Measurements on Au (Fm-3m) find a volume of 16.96 Å³/atom (diffraction). At the MACE-MPA-0 (machine-learned potential) level, bcc gold shows a V/N of 18.2 Å^3/atom.
According to revPBE, Ba2BiTaO6 [Pmm2] has a V/N of 18.9 Å^3/atom.
At the PBEsol level, Mn2S4Sn [Cmmm] (-2.4% equibiaxial strain in (001)) shows a V/N of 18.1 Å^3/atom.
In the lab, Nb (Im-3m) shows a volume of 18.56 Å³/atom (diffraction). At the rSCAN level, bcc columbium shows a V/N of 18.2 Å^3/atom.
According to PBE, Hg2ZnTe3 [C2] (-0.5% uniaxial strain along [100]) has a V/N of 31.9 Å^3/atom.
Experimentally, TiN (Fm-3m) has a volume of 9.51 Å³/atom (diffraction). At the revTPSS level, rocksalt titanium(III) nitride shows a V/N of 9.5 Å^3/atom.
At the r2SCAN level, C2MoN3Ti4 [R3m] shows a V/N of 9.9 Å^3/atom.
At the PBE+D3(BJ) level, W2SSe3 [P2/m] (-1% biaxial strain in the (001) plane) shows a V/N of 19.0 Å^3/atom.
In experiments on NiSiTi (Pnma), the volume is 13.19 Å³/atom (diffraction). At the PBE level, half-Heusler NiSiTi shows a V/N of 14.4 Å^3/atom.
When LiNbO3 (R3c) is measured, the volume is 10.62 Å³/atom (293 K, diffraction). According to PBEsol, rhombohedral lithium metaniobate [R3c] has a V/N of 10.5 Å^3/atom.
According to r²SCAN+D3(BJ), MoSe8TiW2 [Pmm2] (+2% equibiaxial strain in (010)) has a V/N of 21.5 Å^3/atom.
At the PET-MAD-S 1.6 (machine-learned potential) level, AuCuIn [Cmcm] (+1% equibiaxial strain in (001)) shows a V/N of 17.3 Å^3/atom.
At the AM05 level, CdHgS2 [F-43m] shows a V/N of 25.0 Å^3/atom.
At the SevenNet-0 (machine-learned potential) level, Ni4O5Zn [Immm] (+2% equibiaxial strain in (001)) shows a V/N of 9.8 Å^3/atom.
As measured, SnSb (Fm-3m) has a volume of 28.79 Å³/atom (diffraction). At the PET-MAD-S 1.6 (machine-learned potential) level, SnSb (tin antimonide) [P4/mmm] shows a V/N of 28.8 Å^3/atom.
According to GFN1-xTB (tight binding), Ti2VCN2 [C2/m] (-1% biaxial strain in the (100) plane) has a V/N of 8.6 Å^3/atom.